HSE06 predicts that orthorhombic zirconium fluoride (ZrF4) (space group Fddd) (in the PtF4 lattice) has a calculated minimum vertical band gap of 7.790 eV.
PBEsol predicts that rhombohedral ordered MgSi0.5Ge0.5Se3 (space group R3) has a lowest optical-branch frequency at the BZ center (negative for an imaginary mode) of 88.10 cm^-1.
PBEsol gives rhombohedral ordered Mg0.5Zn0.5Se (space group R-3m) (+1% equibiaxial strain in (0001)) a lowest optical-branch frequency at the BZ center (negative for an imaginary mode) of 47.42 cm^-1.
HSEsol+SOC gives orthorhombic RhIr3 intermetallic (space group Cmmm) a calculated Eg of 0.00 eV.
r²SCAN predicts that Y2RuNiZn (space group Imm2) (+1% biaxial strain in the (001) plane) has a volume per atom of 19.3 Å³ per atom.
PET-OMat-S (machine-learned potential) predicts that wurtzite ZnTe (space group P63mc) (+0.75% uniaxial strain along [11-20]) has a strain-induced change in total energy of 0.286 meV/atom and an axial stress under uniaxial loading (tensile positive) of 0.409 GPa.
PBEsol+SOC predicts that Mg2RuZn (space group Imm2) has a near-Fermi-level density of states (DOS, window half-width ≈ 0.2 eV) of 0.498 states/eV per atom and a mean magnitude of the group velocity on the Fermi surface of 4.458 10⁵ m/s.
PBEsol gives Cs2SeI4 (space group I4/mmm) (-2.4% biaxial strain in the (001) plane) a static k value of 7.6.
r²SCAN predicts that orthorhombic ordered In0.8Al0.2P0.8As0.2 (space group Imm2) has a hole conductivity effective mass (directional harmonic mean) of 0.196 m₀.
vdW-DF predicts that trigonal ordered In0.5Al0.5Se0.25Te0.75 (space group P3m1) has a calculated minimum vertical band gap of 0.527 eV.
HSE06 predicts that TiGaSi (space group Cmcm) (+2.4% biaxial strain in the (001) plane) has a volume per atom of 15.4 Å³ per atom.
AM05 gives hexagonal yttrium niobium nitride (YNbN2) (space group P6_3/mmc) a calculated Eg of 0.00 eV.
HSE06 gives tetragonal rhodium vanadium oxide (RhVO4) (space group I4_1md) (remark: doubtful: it includes the strain energy of another functional's geometry) an E_form of -1.70 eV atom⁻¹.
PET-OMAD-S (machine-learned potential) predicts that rhombohedral sodium yttrium sulfide (NaYS2) (space group R-3m) has a volume per atom of 22.1 Å³ per atom. Measurements on it find a volume of 22.49 Å³/atom (302 K, diffraction).
PET-OMAD-S (machine-learned potential) predicts that monoclinic ordered Ga0.25Al0.75P0.25As0.75 (space group Cm) (-1% equibiaxial strain in (010)) has a strain-induced change in total energy of 1.995 meV/atom and an average in-plane stress (tensile positive) of -1.435 GPa.
PBEsol gives orthorhombic silver zinc germanide (Ag4Zn2Ge) (space group Cmmm) a near-Fermi-level density of states (DOS, window half-width ≈ 0.2 eV) of 0.193 states/eV per atom, a polycrystalline shear modulus in the Voigt-Reuss-Hill approximation of 31.82 GPa, an E_VRH of 86.00 GPa, a Hill-averaged Poisson ratio of 0.351, a longitudinal sound velocity vl (polycrystalline) of 3.936 km s⁻¹ and a transverse wave speed cT in a polycrystalline solid of 1.885 km s⁻¹.